Simulation summary

With r2SCAN meta-GGA, we obtain for Na2AgF3 (Immm) (remark: without LO-TO splitting) a maximum zone-center phonon frequency (no LO-TO splitting) of 304 cm⁻¹.

With optPBE-vdW, we obtain for Pt$_{3}$Nb (Pm-3m, cubic) (remark: without LO-TO splitting) a maximum zone-center phonon frequency (no LO-TO splitting) of 158 cm⁻¹.

With rVV10, we obtain for ZrS$_{2}$ (P6$_{3}$mc, hexagonal) (under uniaxial strain of +1% in the [11-20] direction) (remark: without LO-TO splitting) a maximum zone-center phonon frequency (no LO-TO splitting) of 329 cm⁻¹. As measured, unstrained ZrS2 (1T trigonal (phase I), P-3m1) has a highest zone-centre phonon of 332.7 cm⁻¹ (powder, Raman scattering).

With SevenNet-l3i5 (machine-learned potential), we obtain for Ga$_{2}$PtAgTi$_{2}$ (P-6m2, hexagonal) (remark: without LO-TO splitting) a maximum zone-center phonon frequency (no LO-TO splitting) of 221 cm⁻¹.

Calculations on CdAlGaSe2Te2 (C2) with DFT (PBEsol) (remark: without LO-TO splitting) yield a maximum zone-center phonon frequency (no LO-TO splitting) of 340 cm⁻¹.

Calculations on GaCu$_{2}$Zr (Fm-3m, cubic) (-2.25% strain along the [111] axis, no transverse cell relaxation) with HSE06 hybrid DFT (remark: without LO-TO splitting) yield a maximum zone-center phonon frequency (no LO-TO splitting) of 228 cm⁻¹.

Calculations on NbHfSi (Ima2, orthorhombic) with PET-OMat-S (machine-learned potential) (remark: without LO-TO splitting) yield a maximum zone-center phonon frequency (no LO-TO splitting) of 367 cm⁻¹.

With r²SCAN+D3(BJ), we obtain for SiHF3 (Cmc21) (at 6 GPa) (remark: without LO-TO splitting) a maximum zone-center phonon frequency (no LO-TO splitting) of 2463 cm⁻¹.